DFT results

Calculations on Al6C5 (space group C2/m) (on the lattice of Hf6C5) with PBEsol yield a mean density of states in a window of roughly ±0.4 eV centred on E$_{F}$ of 0.379 states/eV per atom.
With PET-MAD-S 1.6 (machine-learned potential), we obtain for Al$_{4}$P$_{3}$N (space group No. 215) a min. optical phonon freq. at Γ (imag. as negative) of 175.9 cm⁻¹.
Calculations on Ge$_{3}$Si$_{5}$C$_{4}$ (space group No. 6) (-2.4% biaxial strain in the (100) plane) with r²SCAN yield a mean density of states in a window of roughly ±0.4 eV centred on E$_{F}$ of 0.168 states/eV per atom and an average in-plane normal stress (+ tensile, − compressive) of -5.364 GPa.
With LDA, we obtain for MoSeTe (space group No. 156) a calculated smallest direct gap of 0.754 eV.
Calculations on MgZnO$_{2}$ (space group No. 8) (at 6 GPa) with PBE0 yield a calculated smallest direct gap of 4.530 eV. In experiments on MgZnO2 (alloy, P63mc), the band gap is 4.5 eV (film).
With vdW-DF-C09, we obtain for ZrWN (space group No. 8) an enthalpy of formation of -1.06 eV atom⁻¹.
With PBEsol, we obtain for HfPtSi (space group F-43m) a volumetric mass density of 12.13 g cm⁻³, a mean nearest-neighbour distance of 2.614 Å, a length of lattice vector a of 6.036 Å and a ⟨d⟩ from the Pt site to its 8 NNs of 2.614 Å.
Calculations on Ge6SSe2Te3 (space group C2) with PET-OMAD-S (machine-learned potential) yield a V/N of 23.9 Å³ per atom.
With PET-OMat-S (machine-learned potential), we obtain for TaVMoO$_{8}$ (space group No. 8) (-1.5% biaxial strain in the (100) plane) a strain-induced change in total energy of 4.471 meV atom⁻¹ and an average in-plane normal stress (+ tensile, − compressive) of -3.567 GPa.
With optB88-vdW, we obtain for Y$_{2}$HfTiO$_{7}$ (space group No. 8) (at 5 GPa) a calculated band gap of 2.74 eV.
With WC, we obtain for cubic PTO (space group No. 221) a calculated band gap of 1.56 eV.
Calculations on WMo$_{3}$N$_{4}$ (space group No. 12) with PET-OMAD-S (machine-learned potential) yield a modulus of rigidity (Hill average) of 199.5 GPa, an isotropic Young's modulus in the Voigt–Reuss–Hill (VRH) scheme of 502.5 GPa, a Hill-averaged Poisson ratio of 0.259, a longitudinal sound velocity v$_{l}$ (polycrystalline) of 7.421 km s⁻¹, a polycrystalline transverse sound velocity of 4.232 km s⁻¹ and a Debye temperature from elastic constants of 653.6 K.
Calculations on cubic CsPbBr3 (space group Pm-3m) (+0.8% uniaxial strain along [111]) with GLLB-SC yield an electron effective mass of 0.25 mₑ.
With r²SCAN, we obtain for InSn (space group P3m1) a length of lattice vector a of 3.298 Å, a length of lattice vector c of 11.43 Å, a volumetric mass density of 7.201 g cm⁻³ and a mean nearest-neighbour distance of 3.298 Å.
With SevenNet-0 (machine-learned potential), we obtain for RuFe$_{2}$Co (space group No. 123) (remark: doubtful: it relaxed to a cell whose proportions differ from the given one's by over 8%) an elastic stiffness coefficient c$_{44}$ of 67.72 GPa and a Hill-averaged Poisson ratio of 0.394.
Calculations on Hf$_{2}$TaTiO$_{8}$ (space group No. 25) with SevenNet-l3i5 (machine-learned potential) (remark: without LO-TO splitting) yield a maximum zone-center phonon frequency (no LO-TO splitting) of 682 cm⁻¹.